Q: What does GGA-PBEsol give for CaPd2P2 in I4/mmm?
A: The heat of formation is -0.9 eV/atom.

Q: What does GGA-PBE give for the (010) surface of C2GeSi5 in Cm (14.2 Å film)?
A: The mean density of states in a window of roughly ±0.2 eV centred on EF is 0.206 states/eV per atom.

Q: What does rigid-ion Morse (force field) give for a (110) slab of rutile SnO2 in P4_2/mnm (13.5 Å thick film)?
A: The surface energy per unit area is 1.9 J m-2.

Task: estimate the r²SCAN result for a (10-11) slab of GeSb2Se2Te2 in R-3m (10.6 Å thick film).
Answer: EA 4.4 eV

Q: What does PW91 give for a (11-20) slab of ZnSiN2 in R3m (9.1 Å thick film)?
A: The VBM depth below vacuum is 5.3 eV.

Q: What does rev-vdW-DF2 give for a substitutional As impurity at the Te site (AsTe) (6-fold site) in rhombohedral Sb2Te3 (1/21 substitution)?
A: The ΔE_sub is 0.7 eV.

Task: estimate the LAK result for a (110) slab of zinc-blende CdSe in F-43m (11.0 Å thick film) (remark: doubtful: it includes the strain energy of another functional's geometry).
Answer: surface energy per unit area 0.4 J m-2

Task: estimate the GGA-PBE result for a substitutional Pd impurity at the Pt site (PdPt) in Al2PtCo in P4/mmm (Pd doping level: 12.5%).
Answer: cell parameter a 2.992 Å, unit-cell edge length c 5.905 Å, doped-site bond distance d_avg, averaged over the 14 nearest neighbours 2.792 Å and ΔV_atom/V_atom -0.154 %

Task: estimate the PBE+D3(BJ) result for Bi3Se4 in R-3m.
Answer: atomic volume 28 Å^3/atom
When it is measured, the volume is 29.67 Å³/atom (diffraction).

Task: estimate the GGA-PBEsol result for Ga substituting for Si (next to 6 Ti) in TaTi2C2Si in P3m1 (25% Ga).
Answer: cell parameter a 3.082 Å, unit-cell edge length c 17.75 Å, doped-site bond distance d_avg, averaged over the 6 nearest neighbours 2.785 Å and ΔV_atom/V_atom 0.956 %

Q: What does WC give for the (111) surface of Pd in Fm-3m (6.7 Å film)?
A: The mean density of states in a window of roughly ±0.2 eV centred on EF is 2.414 states/eV per atom.

Task: estimate the GGA-PBEsol result for ZrHfSi2O8 in I-4m2.
Answer: atomic volume 11 Å^3/atom

Task: estimate the GGA-PBE result for a neutral Al-on-As antisite in Al2AsSb in R3m (28-atom cell) (remark: doubtful: the moment doesn't fit the electron count, so bands are partly filled on this k-mesh).
Answer: net spin magnetic moment per cell 0.999 Bohr magnetons and highest spin moment of any atom 0.062 Bohr magnetons

Task: estimate the GGA-PBEsol result for the (010) surface of Cu2InAlO4 in C2/m (4.6 Å film).
Answer: surface energy per unit area 1.1 J m-2

Task: estimate the GGA-PBEsol result for a neutral Ge vacancy in GeO2 in Pa-3 (24-atom cell, O-rich).
Answer: energy of formation 5.3 eV

Task: estimate the r²SCAN result for a neutral Ta-on-Si antisite (TaSi) (site 2 of 2) in YSi2TaO8 in I-4m2 (36-atom host supercell).
Answer: theoretical largest gap near EF 3.561 eV and theoretical HOMO-LUMO energy gap ΔEHL 0.071 eV

Q: What does revPBE give for a neutral vacancy on the Zn sublattice (VZn) (site 4 of 7) in ordered Mg0.125Zn0.875O in P3m1 (48-atom host supercell) (remark: doubtful: the moment doesn't fit the electron count, so bands are partly filled on this k-mesh)?
A: The net spin magnetic moment per cell is 1.751 Bohr magnetons and the highest spin moment of any atom is 0.378 Bohr magnetons.

Q: What does r²SCAN+D3(BJ) give for SnZrS2Se2 in P3m1?
A: The cell parameter a is 3.738 Å and the unit-cell edge length c is 12.07 Å.

Q: What does GGA-PBEsol give for NaTaO3 in R3c?
A: The relative permittivity εr (electronic contribution, averaged over directions) is 5.274, the isotropically averaged refractive index n(λ → ∞) is 2.297 and the birefringence n∥ − n⊥ relative to the optic axis is 0.016.

Task: estimate the GGA-PBEsol result for AlIn3Mg2O8 in R-3m.
Answer: CBM effective mass 0.27 m₀

Q: What does PBEsol+D3(BJ) give for a (11-20) slab of GaAl2P2As in P3m1 (3.9 Å thick film)?
A: The VBM depth below vacuum is 5.6 eV.

Task: estimate the HSEsol result for a (110) slab of AlAs (8.0 Å thick film).
Answer: EA 4.1 eV
As measured, AlAs (zincblende, F-43m) has an electron affinity of 3.51 eV (298 K).

Task: estimate the SevenNet-l3i5 (machine-learned potential) result for ZrHfAl4C5 in R3m.
Answer: elastic stiffness constant C44 117.4 GPa and isotropic Poisson ratio (VRH) 0.213

Q: What does r²SCAN give for a substitutional Sc impurity at the Ti site (ScTi) in TiB in Pnma (1/16 substitution)?
A: The ΔE_sub is 1.1 eV.